First-principles data

compound; space group; system; functional; calculated Eg [eV]; experiment
NiSb2O6; P42/mnm; -; r²SCAN; 1.1; NiSb2O6 (tetragonal trirutile, P42/mnm): band gap = 3.2 eV (powder, nanostructure, UV-vis absorption)
hexagonal Zr₃PtCu₂Al₃(101̄0) slab; P6̄2m; 5.7 Å thick; HSE06; 0.0; -